{"compound": "B3Co2NiTaW2", "space_group": "P21/c, no. 14", "system": "(010) face, without spin polarization", "method": "DFT (LDA)", "surface energy [J/m²]": 4.0}
{"compound": "B2GaW2", "space_group": "Pmmn, no. 59", "method": "DFT-r2SCAN", "density [g/cm³]": 13.75, "energy above competing phases [meV/atom]": 75, "cohesive energy [eV/atom]": 6.46, "states at Fermi level [per eV per atom]": 0.19}
{"compound": "palmierite-type O8Sr3V2", "method": "DFT-r2SCAN", "density [g/cm³]": 4.48, "energy above competing phases [meV/atom]": -90, "cohesive energy [eV/atom]": 6.01}
{"compound": "Cs2Li2SeS", "space_group": "C2/m", "method": "DFT-HSE06", "energy of formation [eV per atom]": -1.1}
{"compound": "Ca3MoO6", "space_group": "R3", "method": "r2SCAN+U", "shear modulus [GPa]": 55, "Young's modulus [GPa]": 143}
{"compound": "ZnV2O6", "space_group": "C2/m", "method": "HSEsol", "calculated band gap [eV]": 4.1, "observed": "band gap = 2.09 eV (powder, diffuse reflectance)"}
{"compound": "AsCuNiO4", "space_group": "P-1, no. 2", "method": "r2SCAN+U", "density [g/cm³]": 4.60, "energy above competing phases [meV/atom]": 45}
{"compound": "ordered MgTe0.2Se0.6S0.2", "space_group": "R3m, no. 160", "method": "evGW0", "calculated band gap [eV]": 2.4}